First-principles data

* half-Heusler ZrCoSb: RS-DDH calculated Eg 1.40 eV
* Pt1 Rb2 Se2 (No. 71), constrained to the Rb2PtS2 lattice: GLLB-SC calculated Eg 2.01 eV
* Cs1 Li1 Mg1 S2 (No. 119): HSE06 hybrid DFT calculated Eg 4.35 eV
* LaOBr (lanthanum oxybromide) (No. 129), at 0.5 GPa: optB88-vdW calculated Eg 3.71 eV; vs experimental value: LaOBr (P4/nmm) at ambient pressure: band gap 5.35 eV (powder, diffuse reflectance)
* MoAs2 (molybdenum diarsenide) (No. 12), -0.8% biaxial strain parallel to (001): SCAN+rVV10 calculated Eg 0.00 eV; vs experimental value: unstrained MoAs2 (C2/m): band gap 0 eV (a metal, no gap)
* Nb2 Pt1 S8 Ti1 (No. 156), -1.2% biaxial strain parallel to (0001): GFN1-xTB (tight binding) (remark: doubtful: it relaxed to a cell whose proportions differ from the given one's by over 8%) calculated Eg 0.00 eV
* Al1 Hf1 Ir2 Y1 (No. 119), constrained to the YTiIr2Al lattice: BEEF-vdW calculated Eg 0.00 eV
* Br1 Cd2 Cl5 Cs2 (No. 8): GW (G₀W₀@HSE06) calculated Eg 5.71 eV
* Cr1 O6 Pb2 Sb1 (No. 12): HSE06 hybrid DFT calculated Eg 2.54 eV
* Au6 F8 Sr1 (No. 148): DFT-LDA calculated Eg 0.00 eV
* CuC2NH2Br (No. 2), +2.4% biaxial strain parallel to (010): HSE06+D3(BJ) calculated Eg 2.23 eV
* Ag1 La1 Sn1 (No. 194): HSE06 hybrid DFT calculated Eg 0.00 eV